We ran HSE06@PBE on a nanosheet of Sb2Te2Se and found that its calculated band gap is 1.3 eV.

When the (100) orthorhombic CdZnTe2 surface (space group #31) (9.0 Å slab) is calculated with PBE0@PBE, the electron affinity is 3.0 eV.

When the (010) monoclinic RbAuI3 surface (space group #12) (11.8 Å slab) is calculated with SCAN, the ionization energy is 6.2 eV.

We ran DFT-PBEsol on TaMoN2 (space group P-6) and found that its volume is 11 Å³/atom.

We ran DFT-PBEsol on the (110) surface of rock-salt LaSe (space group Fm-3m) (12.7 Å film) (remark: doubtful: it includes the strain energy of another functional's geometry) and found that its surface energy is 1.0 J/m2.

Experiment gives HfO2 (Fm-3m) a volume of 11.15 Å³/atom (diffraction). When cubic HfO2 (space group Fm-3m) is calculated with MACE-MPA-0 (machine-learned potential), the volume is 11 Å³/atom.

We ran PET-OMat-S (machine-learned potential) on Na3Au (space group Fm-3m) and found that its shear modulus (Hill average) is 5.16 GPa, its Young's modulus (Hill average) is 14.22 GPa, its highest zone-centre vibration of the computed cell is 158.3 cm⁻¹ and its Poisson's ratio (Hill average) is 0.376.

When the (010) surface of Ge2N2O (space group Cmc21) (11.7 Å film) is calculated with DFT-PBE, the electron affinity is 4.9 eV.